Simulation summary

| crystal | space group | case | functional | remark | result | experiment |
|---|---|---|---|---|---|---|
| SSe2Zn3 | #164 | - | DFT-PBE | - | density of states within about 0.2 eV of the Fermi level 0.223 states/eV per atom | - |
| AgF2Na | #123 | - | GW (G₀W₀@PBEsol) | - | calculated smallest direct gap 4.250 eV | - |
| Cu7In4Pd | #164 | +1% uniaxial strain along [11-20], other dimensions held | DFT-PBEsol | - | density of states within about 0.4 eV of the Fermi level 0.234 states/eV per atom; energy relative to the unstrained cell 0.569 meV/atom; uniaxial stress, positive in tension 1.582 GPa | - |
| BiFeLa2O6 | #148 | - | MACE-MPA-0 (machine-learned potential) | without LO-TO splitting | highest zone-center phonon frequency 511 cm⁻¹ | - |
| ordered ZnTe0.75S0.25 | #215 | -2.4% biaxial strain in the (001) plane, other dimensions held | DFT-PBEsol | - | hole mass (harmonic mean over directions) 0.211 m_e; energy relative to the unstrained cell 12.66 meV/atom; mean in-plane stress, positive in tension -3.271 GPa | - |
| InSb3Se6 | - | two-dimensional crystal | PET-OMAD-S (machine-learned potential) | - | formation energy -0.30 eV per atom | - |
| ordered MgS0.2Te0.8 | #160 | - | DFT-PBEsol | - | mean electron effective mass 0.23 electron masses | - |
| natrite (CNa2O3) | - | +3% biaxial strain in the (001) plane, other dimensions held | mBJ | doubtful | hole mass (harmonic mean over directions) 4.956 m_e | - |
| HfZr2CN2 | C2 | C2 order with 56% unlike pairs | DFT (LDA) | doubtful: it includes the strain energy of another functional's geometry | formation energy -1.99 eV per atom | - |
| Co3Cu2Ni3 | #25 | - | DFT-PBEsol | - | net magnetic moment 0.81 μB per atom | - |
| S5SeSn3 | #156 | - | PET-MAD-S 1.6+D3(BJ) (machine-learned potential) | without LO-TO splitting | highest zone-center phonon frequency 366 cm⁻¹ | - |
| AlO4Ta | #12 | - | DFT-PBEsol | - | shortest distance from O to its first shell of neighbours 1.814 Å; longest distance from O to its first shell of neighbours 2.151 Å | - |
| Mg2S3SeZn2 | #156 | - | PET-OMat-S (machine-learned potential) | - | volume 22.5 Å³ per atom | - |
| Sc2Se2Te | - | two-dimensional crystal, on the lattice of Ga2Se2Te | DFT-r2SCAN | - | electron affinity 4.73 eV | - |
| PdS6Ta2 | #12 | +3% uniaxial strain along [010] | PBE+D3(BJ) | - | lattice constant a 11.49 Å; lattice constant b 3.343 Å; lattice constant c 9.794 Å; density 6.418 g/cm³; mean distance to the nearest neighbour 2.406 Å; shortest distance from Ta to its first shell of neighbours 2.492 Å | PdS6Ta2 (C2/m): a = 11.787, b = 3.272, c = 9.971 Å (diffraction, on the paper's own axes) |
| AsB2N | #187 | - | GFN1-xTB (tight binding) | doubtful: it relaxed to a cell whose proportions differ from the given one's by over 8% | volume 12.3 Å³ per atom | - |
| Fe3CoPdNi | Cm | - | DFT-PBEsol | - | calculated band gap 0.00 eV | - |
| CrNiSb | P-62m | +1% biaxial strain in the (0001) plane | PET-OMat-S (machine-learned potential) | - | volume 16.4 Å³ per atom | - |
| CoMnO6Ti2 | #146 | - | SCAN | - | density of states within about 0.2 eV of the Fermi level 0.336 states/eV per atom; spin polarisation near the Fermi level 100 %; largest spin moment on one atom 3.983 μB | - |
| InNbO3 | #155 | - | DFT-PBE | - | formation energy -1.94 eV per atom | - |
| diamond cubic Si | Fd-3m | - | GW (G₀W₀@PBE) | - | calculated smallest direct gap 3.201 eV | smallest direct gap = 3.4 eV (diamond, approximate) |
| MgS3TeZn3 | #156 | +1.5% uniaxial strain along [11-20] | MACE-MPA-0 (machine-learned potential) | without LO-TO splitting | highest zone-center phonon frequency 331 cm⁻¹ | - |
| ordered Hg0.25Zn0.75S | #156 | - | DFT-PBEsol | - | hole mass (harmonic mean over directions) 0.470 m_e | - |
| Li3Fe2NiO6 | C2/m | - | DFT-r2SCAN | - | net magnetic moment 0.92 μB per atom | - |
| MoSTe | R3m | -1.2% biaxial strain in the (0001) plane | GW (G₀W₀@PBEsol) | - | calculated band gap 0.70 eV | - |
| ScPb2SbO6 | Fm-3m | - | DFT-PBEsol | - | calculated smallest direct gap 2.680 eV | - |
| CCsNO | #62 | - | DFT-PBEsol | - | mean electron effective mass 0.57 electron masses | - |
| AgNbO3 | #127 | -1% biaxial strain in the (001) plane | DFT-PBEsol | - | calculated smallest direct gap 0.784 eV | unstrained AgNbO3 (Pbcm): band gap = 2.8 eV (polycrystal, UV-vis absorption) |
| ThTi2O6 | C2/m | +1% uniaxial strain along [001] | LAK | - | hole mass (harmonic mean over directions) 1.364 m_e | - |
| ordered GaP0.5Sb0.5 | #160 | - | DFT-PBE | - | density of states within about 0.2 eV of the Fermi level 0.049 states/eV per atom | - |
| O4Ru | #15 | at 2 GPa | r²SCAN+rVV10 | - | mean electron effective mass 2.55 electron masses | - |
| ordered ReS0.5Se1.5 | - | two-dimensional crystal | DFT-PBE | - | density of states within about 0.2 eV of the Fermi level 0.234 states/eV per atom | - |